DFT results

We ran PBEsol on Pd8Sn2Bi (C2/m) ([100] axis strained uniaxially by +1.6%) and found that its volume is 16.6 Å³ per atom.
Experiment gives unstrained PbO2 (Pbcn) a volume of 13.49 Å³/atom (diffraction). We ran PBEsol on alpha-PbO2 (Pbcn) ([001] axis strained uniaxially by +0.8%) and found that its volume is 13.8 Å³ per atom.
We ran PET-OMat-S+D3(BJ) (machine-learned potential) on CS2 (Pnma) and found that its volume is 25.9 Å³ per atom.
We ran OFR2 on TaTiCo4Al2 (P4/mmm) and found that its volume is 12.4 Å³ per atom.
We ran r2SCAN on Ta2NbIr3Al3 (Amm2) and found that its volume is 15.6 Å³ per atom.
When Ca2WInO6 (Fm-3m) (P = 6 GPa) is calculated with r2SCAN, the volume is 12.7 Å³ per atom.
When Pb3SnSe4 (C2/m) is calculated with r2SCAN, the volume is 29.0 Å³ per atom.
In experiments on GdCo5 (P6/mmm), the volume is 14.16 Å³/atom (diffraction). When CaCu5-type GdCo5 is calculated with MACE-MPA-0 (machine-learned potential) (remark: not the ground state), the volume is 13.9 Å³ per atom.
We ran r2SCAN on stannite Cu2CdSnTe4 ([110] axis strained uniaxially by +2%) and found that its volume is 30.5 Å³ per atom.
When Ta4CoNi (Cmme) is calculated with PBEsol, the volume is 15.1 Å³ per atom.
In experiments on CO2 (Pa-3), the volume is 14.82 Å³/atom (150 K, diffraction). When CO2 (Pbcn) is calculated with vdW-DF2, the volume is 13.8 Å³ per atom.
When Ba2Al7Sn (P-4m2) is calculated with optPBE-vdW, the volume is 25.1 Å³ per atom.
We ran GFN1-xTB (tight binding) on W2MoSe6 (P-6m2) ((0001)-plane biaxial strain: +1.5%) (remark: doubtful: it relaxed to a cell whose proportions differ from the given one's by over 8%) and found that its volume is 20.2 Å³ per atom.
When unstrained UGeSe (I4/mmm) is measured, the volume is 21.87 Å³/atom (diffraction). We ran PET-OMat-S (machine-learned potential) on UGeSe (I4/mmm) ([001] axis strained uniaxially by +1.5%) and found that its volume is 21.8 Å³ per atom.
We ran PBEsol on PrVOSe2 (C2/m) ((001)-plane biaxial strain: -0.5%) and found that its volume is 17.6 Å³ per atom.
When C16H4F10N4 (P-1) at ambient pressure is measured, the volume is 10.82 Å³/atom (100 K, diffraction). When C16H4F10N4 (P-1) (P = 2 GPa) is calculated with r²SCAN+D3(BJ), the volume is 9.6 Å³ per atom.